Computed values

r2SCAN meta-GGA run on galena (lead sulfide) (Fm-3m), +2% (111) biaxial strain, out-of-plane dimension fixed finished: strain energy per atom = 8.256 meV per atom, direction-averaged in-plane stress σip (positive for tension) = 2.381 GPa
HSE06 hybrid DFT run on Rb2Ba2AsSb (P4mm) finished: calculated minimum direct band gap = 1.287 eV
SCAN+rVV10 run on Ni4AlAs3 (P-6m2) finished: calculated Eg = 0.00 eV
PET-OMat-S (machine-learned potential) run on MgCdHg4Te6 (P3m1), +1% biaxial strain in the (0001) plane finished: lowest ω_opt(Γ) (< 0 if imaginary) = 16.23 cm^-1
SCAN run on Z phase (NbCrN) finished: atomic volume = 11.2 Å3/atom [experiment: volume = 11.36 Å³/atom (diffraction)]
PET-MAD-S 1.6+D3(BJ) (machine-learned potential) run on ordered Sr0.75Ca0.25Se2 (P2), +2.4% [001] uniaxial strain, lateral dimensions fixed (remark: without LO-TO splitting) finished: top zone-centre optical mode = 254 cm^-1
PET-OMat-S (machine-learned potential) run on Ti4NiPd (P4/mmm) finished: stiffness matrix element C44 = 78.10 GPa, Poisson's ratio (Hill) = 0.342, vL (polycrystal) = 5.572 km s⁻¹, transverse wave speed cT in a polycrystalline solid = 2.728 km s⁻¹, elastic Debye temperature θD = 366.5 K
HSE06 hybrid DFT run on Ba2ReH7 (Cm), +1.6% (001) biaxial strain, out-of-plane dimension fixed finished: calculated minimum direct band gap = 2.631 eV
PET-OMAD-S (machine-learned potential) run on Ga2O3 (gallium oxide) (R3m) finished: atomic volume = 10.3 Å3/atom [experiment: Ga2O3 (C2/m): volume = 10.44 Å³/atom (273 K, diffraction)]
PET-MAD-S 1.6+D3(BJ) (machine-learned potential) run on Sr5MgO6 (C2/m), +1% (100) biaxial strain finished: strain energy per atom = 1.880 meV per atom, direction-averaged in-plane stress σip (positive for tension) = 1.902 GPa
GFN1-xTB (tight binding) run on ordered InP0.4As0.6 (Cm) finished: atomic volume = 27.4 Å3/atom
HSE06 hybrid DFT run on ScGaN2 (P2/m), +2.4% biaxial strain in the (100) plane (remark: without LO-TO splitting) finished: top zone-centre optical mode = 718 cm^-1
PET-OMat-S (machine-learned potential) run on Ba2CoAuN (P4/mmm) finished: ΔEf = -0.53 eV/atom
PBEsol+U run on CuNO3 (copper(I) nitrate) (R-3c) finished: arithmetic mean of the Voigt and Reuss shear moduli = 17.57 GPa, Hill-averaged Young's modulus = 48.20 GPa, stiffness matrix element C11 = 106.9 GPa, stiffness matrix element C12 = 64.38 GPa, stiffness matrix element C13 = 43.44 GPa
TASK run on Rb3AlGa2Bi3H3 (R3) (remark: doubtful) finished: hole effective mass mh* harmonically averaged over directions = 0.107 m_0
MS2 run on Ti6Al2P (P-62m) (remark: doubtful: it includes the strain energy of another functional's geometry) finished: ΔEf = -0.58 eV/atom
optB88-vdW run on SrMgCu2 (R3m), constrained to the SrMgZn2 lattice finished: average DOS within approximately ±0.2 eV of the Fermi level = 0.476 states/eV per atom, ⟨vF⟩ = 6.504 10⁵ m/s
r2SCAN meta-GGA run on ordered Na0.5Li0.5AuPbTe2 (P2), -3% [100] uniaxial strain, lateral dimensions fixed (remark: without LO-TO splitting) finished: top zone-centre optical mode = 230 cm^-1
r2SCAN meta-GGA run on In5NP3As (R3m) finished: lowest ω_opt(Γ) (< 0 if imaginary) = 34.68 cm^-1
r2SCAN meta-GGA run on Sc2Fe3Ir (R-3m) (remark: doubtful; without LO-TO splitting) finished: top zone-centre optical mode = 332 cm^-1
r2SCAN meta-GGA run on CuAl2AsSe2 (I-4m2) (remark: without LO-TO splitting) finished: top zone-centre optical mode = 406 cm^-1
r2SCAN meta-GGA run on KBrCl2 (R-3m), +4.5% shear deformation between [1-100] and [0001] finished: strain energy per atom = -0.086 meV per atom, σ_shear = -0.017 GPa
r2SCAN meta-GGA run on NiSnGe (F-43m) finished: highest phonon frequency at q = 0 for the cell used in the calculation = 208.4 cm^-1, alloy formation enthalpy from the Fm-3m parent compounds NiSn2 and NiGe2 = 34.77 meV per atom
DFT-LDA run on InGaAl2P2Sb2 (Pm) finished: atomic volume = 25.0 Å3/atom